Simulation summary

B2 YZn (Pm-3m), -1% biaxial strain in the (111) plane by PET-MAD-S 1.6 (machine-learned potential) → cell volume per atom 22 Å3/atom [experiment: unstrained YZn (Pm-3m): volume = 22.56 Å³/atom (diffraction)]
NbSi3C2Ge2 (P3m1) by PET-MAD-S 1.6 (machine-learned potential) → cell volume per atom 16 Å3/atom
Ir by CHGNet 0.3.0 (machine-learned potential) → cell volume per atom 15 Å3/atom [experiment: volume = 14.15 Å³/atom (diffraction)]
Pt$_{6}$GeSi$_{2}$ (P-6), biaxially strained by +1.5% in the (0001) plane by DFT (PBEsol) → electronic DOS in a window of about ±0.2 eV centered on the Fermi energy 0.194 states/eV per atom, E(ε) − E(0) 3.414 meV atom⁻¹, mean in-plane stress σ$_{∥}$ (positive = tensile) 2.471 GPa
GaP, constrained to the GaAs lattice by DFT (PBE) → ν (Hill average) 0.112, speed of sound (longitudinal, polycrystalline) 5.264 km/s, polycrystalline transverse sound velocity 3.479 km/s, elastic Debye temperature θ$_{D}$ 394.8 K [experiment: unstrained GaP (F-43m): Poisson's ratio = 0.244 (isotropic average of measured elastic constants), longitudinal speed of sound = 6.32 km/s (298 K), transverse speed of sound = 3.75 km/s, Debye temperature = 446 K (300 K)]
Ta$_{4}$C$_{3}$Si (P6$_{3}$/mmc) by DFT (PBEsol) → compression modulus 282 GPa
SnSi$_{3}$Ge$_{4}$ (P3m1), biaxially strained by +0.5% in the (11-20) plane by GFN1-xTB (tight binding) → electronic DOS in a window of about ±0.2 eV centered on the Fermi energy 0.056 states/eV per atom, E(ε) − E(0) 0.448 meV atom⁻¹, mean in-plane stress σ$_{∥}$ (positive = tensile) 0.604 GPa
MgCo$_{2}$O$_{3}$ (P3m1) by DFT (PBEsol) (remark: doubtful) → lattice constant c 7.667 angstrom
CdSnO3 (R32) by PBE+D3 (remark: without LO-TO splitting) → highest phonon wavenumber at q = 0 (without LO–TO splitting) 594 1/cm
K$_{2}$TaNbO$_{6}$ (P4/mmm) by DFT (PBE) → computed E$_{g}$ (direct) 1.916 eV
NiAs-type CrSb, +1% [11-20] uniaxial strain by DFT (LDA) → electronic DOS in a window of about ±0.2 eV centered on the Fermi energy 0.582 states/eV per atom, Fermi velocity averaged over the Fermi surface 4.548 10⁵ m/s, degree of spin polarisation around E$_{F}$ 29.43 %, maximum local spin moment 2.993 μB [experiment: unstrained CrSb (P63/mmc): ordered moment = 2.7 μB (for Cr, 298 K, neutron diffraction)]
GeSi$_{4}$C$_{5}$ (Cm), 8 GPa by PBE+D3(BJ) (remark: doubtful) → effective mass of electrons 0.30 m0
SnGeRhVTe$_{6}$, 2D slab, biaxial in-plane strain ε = +4.8% by DFT (PBE) → magnetization M 0.2 Bohr magnetons per atom
CsCl-type LaZn by MS2 → electronic DOS in a window of about ±0.2 eV centered on the Fermi energy 1.035 states/eV per atom, Fermi velocity averaged over the Fermi surface 4.115 10⁵ m/s
MoN (P6$_{3}$/mmc) by DFT (PBEsol) → a-axis lattice constant 2.833 angstrom, lattice constant c 11.31 angstrom, crystallographic density D$_{x}$ 9.291 g cm⁻³, average nearest-neighbor distance 2.147 angstrom, d$_{min}$(Mo–first shell) 2.131 angstrom, largest Mo–ligand distance in the first coordination shell 2.193 angstrom [experiment: MoN (phase not stated): density = 9180 kg/m³]
VSnS$_{4}$ (Cmmm) by PET-OMat-S (machine-learned potential) → cell volume per atom 21 Å3/atom
Zn$_{2}$SeTe (P3m1), applied [1-100]–[0001] shear of +4.5% by MACE-MPA-0 (machine-learned potential) → min. optical phonon freq. at Γ (imag. as negative) 46.19 1/cm
Pb$_{2}$GeSi$_{5}$ (Cm), -1% [010] uniaxial strain by DFT (r2SCAN) → largest Si–ligand distance in the first coordination shell 2.615 angstrom, average transverse strain 0.237 %
InGa5Al2S8 (P3m1) by r2SCAN+D3(BJ) → effective mass of electrons 0.85 m0
ScTaNb$_{2}$Mn$_{2}$ (Imm2) by RPBE → computed energy band gap 0.0 eV
AlB2-type NbB$_{2}$, +2% [0001] uniaxial strain by DFT (PBEsol) → electronic DOS in a window of about ±0.2 eV centered on the Fermi energy 0.350 states/eV per atom, Fermi velocity averaged over the Fermi surface 8.204 10⁵ m/s, E(ε) − E(0) 4.195 meV atom⁻¹, longitudinal stress in uniaxial tension (+) or compression (−) 7.175 GPa
YScAlN$_{3}$ (P3m1) by DFT (PBE) → effective mass of electrons 0.29 m0
Li$_{6}$O$_{2}$ClBr (P4/mmm), biaxially strained by -2% in the (001) plane by MACE-MPA-0 (machine-learned potential) (remark: without LO-TO splitting) → highest phonon wavenumber at q = 0 (without LO–TO splitting) 557 1/cm
AgCuAl (P3m1), 9 GPa by DFT (r2SCAN) → electronic DOS in a window of about ±0.2 eV centered on the Fermi energy 0.280 states/eV per atom, Fermi velocity averaged over the Fermi surface 9.479 10⁵ m/s
AgLi$_{3}$H$_{8}$N$_{4}$ (I-4) by DFT (PBEsol) → cell volume per atom 8 Å3/atom
Mg$_{2}$GeSiN$_{4}$ (P2$_{1}$) by DFT (PBEsol) → a-axis lattice constant 5.390 angstrom, b-axis length 5.073 angstrom, lattice constant c 6.550 angstrom, crystallographic density D$_{x}$ 3.808 g cm⁻³, average nearest-neighbor distance 1.853 angstrom, interaxial angle β in the conventional cell 90.14 deg
antifluorite Li$_{2}$Te, 1 GPa by RPBE → computed energy band gap 2.6 eV
In$_{2}$TeS (Ima2), biaxially strained by -2.4% in the (001) plane by DFT (PBE) → computed energy band gap 0.0 eV
LiPt$_{6}$Pd (P4/mmm), -1% [001] uniaxial strain by DFT (PBE) → average transverse strain 0.378 %
SrCu2O3 (Cmmm) by DFT (PBE) → cell volume per atom 14 Å3/atom
Ba$_{4}$Se$_{3}$S$_{5}$ (P1) by HSE06@PBE → computed energy band gap 2.2 eV
Ba$_{3}$HfTi$_{2}$O$_{9}$ (Cmm2) by DFT (PBEsol) (remark: doubtful) → directionally averaged hole effective mass (harmonic mean) 1.162 m0